First-principles data

Q: What does r²SCAN give for monoclinic BiZn3I3 (space group Pm, #6)?
A: The theoretical Eg^dir is 0.718 eV.

Task: estimate the r2SCAN+rVV10 result for orthorhombic PbSnGe2 (space group Pmc21, #26) (ε_biax = +1.6% in the (001) plane).
Answer: V/N 30.6 A^3/atom

Q: What does LDA+SOC give for tetragonal Rh2Ru (space group I4/mmm, #139)?
A: The average DOS within approximately ±0.2 eV of the Fermi level is 1.014 states/eV per atom and the average Fermi velocity is 5.126 10⁵ m/s.

Q: What does vdW-DF3-opt1 give for Zr2GaC (space group R-3m)?
A: The V/N is 16.5 A^3/atom.

Task: estimate the r²SCAN result for orthorhombic CoCa2O3 (space group Immm, #71) (remark: without LO-TO splitting).
Answer: highest-frequency Γ mode without LO–TO splitting 724 1/cm

Q: What does vdW-DF3-opt1 give for CrB-type YGe (space group Cmcm) (+1.6% biaxial strain in the (001) plane)?
A: The average DOS within approximately ±0.2 eV of the Fermi level is 0.488 states/eV per atom, the average Fermi velocity is 4.624 10⁵ m/s, the energy difference ΔE with respect to the unstrained lattice is 5.916 meV atom⁻¹ and the mean in-plane stress σ∥ (positive = tensile) is 2.735 GPa.

Task: estimate the r²SCAN result for orthorhombic AlGa3PAs3 (space group Pmm2, #25).
Answer: static dielectric constant ε0 12.1

Q: What does BLYP give for trigonal MoNb2TiN4 (space group P3m1, #156)?
A: The average DOS within approximately ±0.2 eV of the Fermi level is 0.469 states/eV per atom.

Task: estimate the r2SCAN+rVV10 result for B33 TiNi (space group Cmcm, #63) (ε_biax = -1.5% in the (001) plane).
Answer: average DOS within approximately ±0.2 eV of the Fermi level 0.491 states/eV per atom, average Fermi velocity 2.528 10⁵ m/s, energy difference ΔE with respect to the unstrained lattice 3.716 meV atom⁻¹ and mean in-plane stress σ∥ (positive = tensile) -3.250 GPa

Task: estimate the r²SCAN result for FePd2Cu (space group P4/mmm) (-1.5% uniaxial strain along [001]).
Answer: magnetization M 0.94 μ_B/atom

Task: estimate the r²SCAN result for tetragonal CdAu2I4 (space group I-42m, #121).
Answer: mh* (harmonic average over directions) 0.448 m0

Q: What does HSE give for L12 MnNi3 (space group Pm-3m) (remark: without LO-TO splitting)?
A: The highest-frequency Γ mode without LO–TO splitting is 290 1/cm.

Q: What does HSE give for Li2CaPbBr6 (space group R3)?
A: The formation energy from the elements is -1.67 eV atom⁻¹.

Q: What does HISS give for rhombohedral CuIr2Ba (space group R3m, #160)?
A: The V/N is 22.4 A^3/atom.

Q: What does r2SCAN+D3(BJ) give for beta-GaSe (space group P63/mmc, #194) (pressure: 0.5 GPa)?
A: The theoretical Eg is 1.42 eV.
Measurements on GaSe (P63/mmc) at ambient pressure find a band gap of 2.0 eV.

Task: estimate the r²SCAN result for tetragonal BiIn4Sb3 (space group I4mm, #107) (remark: without LO-TO splitting).
Answer: highest-frequency Γ mode without LO–TO splitting 157 1/cm